formula; symmetry; functional; average volume per atom [Å³ per atom]; measured
Be4O2(CON2); Amm2; r²SCAN; 7.2; -
hexagonal Cr2NiIr3; P-62m; r²SCAN; 13.2; -
trigonal ZnHfN; P3m1; r²SCAN; 14.0; -
hexagonal AlSi3N5; P6_3; r²SCAN; 10.4; -
orthorhombic Ba2CoS3; Pnma; r²SCAN; 26.5; -
tetragonal CrRhPt2; P4/mmm; r²SCAN; 14.3; -
LaRuH6; P2/c; r²SCAN; 9.3; -
tetragonal HfZr3Pd; I4mm; r²SCAN; 21.1; -
monoclinic SrCaMoO5; P2_1; r²SCAN; 14.0; -
tetragonal SrTiInSi2; P4/mbm; r²SCAN; 20.6; -
monoclinic Ni4B3; C2/c; r²SCAN; 8.3; volume 8.52 Å³/atom (diffraction)
tetragonal Cr2GaGe; I4/mcm; r²SCAN; 15.3; -